PBEsol gives Ge1 Si1 Zr1 (space group Fdd2) (at 1.5 GPa) a density of states within about 0.2 eV of the Fermi level of 0.324 states/eV per atom. PBEsol+D3(BJ) predicts that Al5P3As2 (space group R3m) has a volume of 21 Å³/atom. optB88-vdW gives TaTi3Zn2Si2 (space group Fmm2) a computed band gap of 0.0 eV. PBE gives ordered Ba₀.₅Sr₀.₅Sn₀.₇₅Si₁.₂₅ (space group Cm) ((001) biaxial strain, ε_∥ = -3%, ε_⊥ = 0) a computed band gap of 0.0 eV. PBEsol gives NaI (space group Fm-3m) (at 1 GPa) a computed band gap of 3.7 eV. As measured, NaI (Fm-3m) at ambient pressure has an optical gap of 5.6 eV (lowest absorption peak). HSE06 gives ScHf2TaO8 (space group I-4) (+1% biaxial strain in the (001) plane) a computed smallest direct gap of 5.472 eV. PBE gives B3 AgBr (+1.5% (001) biaxial strain) a hole mass (harmonic mean over directions) of 0.605 m_e, an energy relative to the unstrained cell of 0.518 meV/atom and a mean in-plane stress, positive in tension of 0.179 GPa. When unstrained AgBr (Fm-3m) is measured, the hole mass is 1.71 m_e (single crystal, polaron mass; one of two values from band anisotropy, cyclotron resonance). PET-MAD-S 1.6 (machine-learned potential) gives Al2 Cu1 (space group Fm-3m) (in the PtAl₂ lattice) a bulk modulus of 77 GPa. In the lab, unstrained Al2 Cu1 (I4/mcm) shows a bulk modulus of 117 GPa (powder, equation of state fit). PBEsol predicts that Ba3 La2 S6 (space group I4/mmm) has a density of 4.113 g/cm³, a mean distance to the nearest neighbour of 2.793 Å, a lattice constant a of 5.347 Å, a lattice constant c of 24.92 Å and a mean distance from the La site to its 5 nearest neighbours of 2.715 Å. r2SCAN gives 51R-SiC (space group R3m) (under uniaxial strain of +1.5% in the [0001] direction) a mean electron effective mass of 0.48 m_e. Experiment gives unstrained SiC (phase not stated) an electron mass of 0.6 m_e. vdW-DF2 gives Rh1 Te2 (space group P-3m1) (in the NiTe₂ lattice) a computed band gap of 0.0 eV. Experimentally, unstrained Rh1 Te2 (phase not stated) has a band gap of 0 eV (a metal, no gap). PBEsol predicts that nitratine (NaNO₃) (space group R-3c) has a bulk modulus of 30 GPa. Experimentally, NaNO3 (R-3c) has a bulk modulus of 26.7 GPa.